beta-anhydrous magnesium chloride in No. 164, free-standing 2D crystal, number of layers: 3 by rev-vdW-DF2 => ionization energy 8.22 eV
beta-NaFeO2-type lithium gallium disulfide, (010) slab, thickness t = 11.8 Å by PBE0@PBE => ionization energy 7.52 eV
tetragonal ZnCd2S2Se in No. 119, (100) slab, thickness t = 6.1 Å by DFT (PBEsol) => ionization energy 5.61 eV
monoclinic Ge5SSeTe3 in No. 8, (010) slab, thickness t = 8.2 Å by DFT (PBE) => ionization energy 4.88 eV
In2AsSb in P3m1, (11-20) surface, 6.8 Å film by HSE06 hybrid DFT => ionization energy 5.37 eV
vacancy-ordered double perovskite cesium chlorostannate, (110) slab, thickness t = 7.3 Å by HSE06@PBE => ionization energy 8.18 eV
monoclinic SnCdNa2Se4 in No. 12, (010) slab, thickness t = 6.0 Å by PBE0@PBE => ionization energy 5.53 eV
cubic aluminium arsenide, (110) slab, thickness t = 6.1 Å by DFT (PBEsol) => ionization energy 5.38 eV [measured: AlAs (F-43m): ionisation energy = 6 eV]
3C-gallium monophosphide, (110) slab, thickness t = 5.8 Å by DFT (PBEsol) => ionization energy 5.38 eV [measured: ionisation energy = 6.01 eV ((110) face)]
ZnSe (zinc monoselenide), film with its surfaces parallel to the (110) planes, ~10 Å thick, outermost Se replaced by S by HSE06@PBE => ionization energy 6.43 eV
monoclinic Bi3SbSeTe5 in No. 8, (010) slab, thickness t = 8.6 Å by DFT (PBEsol) => ionization energy 4.82 eV
monoclinic LaTaO4 (lanthanum orthotantalate) in No. 12, (001) slab, thickness t = 14.2 Å by revPBE => ionization energy 6.01 eV
AlBAs2, (11-20) film, about 9 Å thick ({110} on the underlying cubic axes), with P for the outermost As by DFT (PBE) => ionization energy 4.98 eV
galena (lead monosulfide) in No. 225, (001) slab, thickness t = 8.8 Å by HSE06@PBE => ionization energy 4.69 eV [measured: PbS (Fm-3m): ionisation energy = 5 eV (photoemission threshold)]
zinc-blende GaN in F-43m, (110) surface, 9.7 Å film by PW91 => ionization energy 5.85 eV [measured: GaN (P63mc): ionisation energy = 7.5 eV (p-type; sum of electron affinity and band gap)]
Ga3P2As in Imm2, (010) surface, 5.8 Å film by PBE+SOC => ionization energy 5.11 eV
monoclinic InSc3N4 in No. 11, (010) slab, thickness t = 8.1 Å by SCAN => ionization energy 3.92 eV
monoclinic BiRbO2 in No. 15, (001) slab, thickness t = 12.6 Å by DFT (PBEsol) => ionization energy 4.34 eV
tetragonal HgNa2O2 in No. 139, (110) slab, thickness t = 4.9 Å by DFT (PBE) => ionization energy 4.77 eV
beta-trisilicon tetranitride, (0001) slab, thickness t = 5.9 Å by DFT (PBE) => ionization energy 6.14 eV
rock-salt CsCl in Fm-3m, (110) surface, 7.3 Å film by HSE06 hybrid DFT => ionization energy 6.28 eV [measured: CsCl (Pm-3m): ionisation energy = 7.71 eV (photoelectric threshold)]
ferroelectric sodium nitrite, (100) slab, thickness t = 5.3 Å by LAK => ionization energy 5.62 eV
wurtzite silver monobromide, (11-20) slab, thickness t = 17.4 Å by DFT (PBE) => ionization energy 6.06 eV [measured: AgBr (Fm-3m): ionisation energy = 6 eV (photoemission threshold)]
orthorhombic Pt2PdCs2Se4 in No. 69, (110) slab, thickness t = 5.7 Å by HSE06@PBE (remark: doubtful: the cells may differ in a second way, such as a distortion that only some of them made, so their differences needn't come from the stated change) => ionization energy 4.14 eV
Mg2Cl3Br in P-6m2, (11-20) surface, 10.8 Å film by revTPSS => ionization energy 6.69 eV
YScInN3, (110) film, about 10 Å thick, with Al for the outermost Y by DFT (PBE) => ionization energy 4.44 eV
α-LiSiNO, (100) slab, thickness t = 7.8 Å by WC => ionization energy 6.06 eV
monoclinic HfSSe in No. 12, free-standing 2D crystal, number of layers: 3 by r²SCAN+D3(BJ) => ionization energy 6.08 eV
orthorhombic molybdic anhydride, free-standing 2D crystal, number of layers: 2 by vdW-DF-cx => ionization energy 8.27 eV [measured: MoO3 (Pnma): ionisation energy = 9.5 eV]
monoclinic AlTaO4 (aluminum orthotantalate) in No. 12, (100) slab, thickness t = 11.6 Å by DFT (PBEsol) => ionization energy 7.68 eV
trigonal AgInSe2 (AISe) in No. 156, (11-20) slab, thickness t = 4.3 Å by DFT-LDA => ionization energy 5.76 eV
thortveitite-type Mg2As2O7 in C2/m, (110) surface, 10.2 Å film by DFT (PBEsol) => ionization energy 7.66 eV